Simulation summary

Task: estimate the DFT (r2SCAN) result for a neutral Zr-on-Mo antisite (6-fold site) in ZrMoN2 (P31m) (36-atom cell).
Answer: calculated HOMO-LUMO energy gap ΔEHL 0.000 eV

Task: estimate the r2SCAN+SOC result for silver-site lithium in AgAuRhY (No. 47) (substitution level 1/8) (remark: doubtful).
Answer: density of electronic states g(E) within roughly 0.4 eV on either side of the Fermi level 0.205 states/eV per atom

Q: What does DFT (PBEsol) give for arsenic-site bismuth in As2SiTi3Zr3 (No. 157) (substitution level 1/6)?
A: The energy of substitution is 2.4 eV.

Task: estimate the DFT (PBEsol) result for the (010) surface of KBr3 (P-1) (12.3 Å film).
Answer: E_vac − E_VBM 6.1 eV

Task: estimate the MACE-MPA-0 (machine-learned potential) result for GeNi5 (No. 65) (remark: without LO-TO splitting).
Answer: highest optical phonon frequency at Γ 253 cm^-1

Q: What does BEEF-vdW give for the (11-20) face of Au4In3Sb3 (No. 156) (slab thickness = 9.1 Å)?
A: The calculated electronic band gap is 0.0 eV.

Task: estimate the PET-OMAD-S (machine-learned potential) result for BaGa3Mg (No. 119) (remark: without LO-TO splitting).
Answer: highest optical phonon frequency at Γ 221 cm^-1

Task: estimate the MACE-MPA-0 (machine-learned potential) result for CoIrMnPb (No. 44).
Answer: average volume per atom 16 A^3/atom

Q: What does hybrid DFT (HSE06) give for the (010) face of GeSnTe2 (No. 8) (slab thickness = 8.6 Å)?
A: The calculated electronic band gap is 0.8 eV.

Q: What does hybrid DFT (HSE06) give for iridium-site tin in A15 IrNb3 (substitution level 1/8)?
A: The energy of substitution is 1.9 eV.

Q: What does DFT (PBEsol) give for BiLu2O8V (No. 82) (remark: doubtful)?
A: The average electron effective mass is 4.25 m_0.

Q: What does PET-OMat-S (machine-learned potential) give for Mn6MoTi5 (No. 71)?
A: The formation energy per atom is -0.3 eV atom⁻¹.

Q: What does DFT (PBEsol) give for Sc6GeS5 (C2/m)?
A: The formation energy per atom is -1.8 eV atom⁻¹.

Q: What does DFT-LDA give for neutral interstitial tellurium in As3Sc8SeTe3 (No. 166) (30-atom supercell, elemental reference states) (remark: doubtful: it includes the strain energy of another functional's geometry)?
A: The E_form is -3.7 eV.

Task: estimate the HISS result for the (001) face of LuO4V (No. 13) (slab thickness = 10.1 Å).
Answer: calculated minimum direct band gap 4.570 eV
When bulk LuO4V (I41/amd) is measured, the band gap is 3.76 eV (optical absorption).

Task: estimate the DFT (r2SCAN) result for a neutral Sn-on-As antisite in Ta4SnC2As (P-6m2) (32-atom cell, from the pure elements).
Answer: E_form 2.1 eV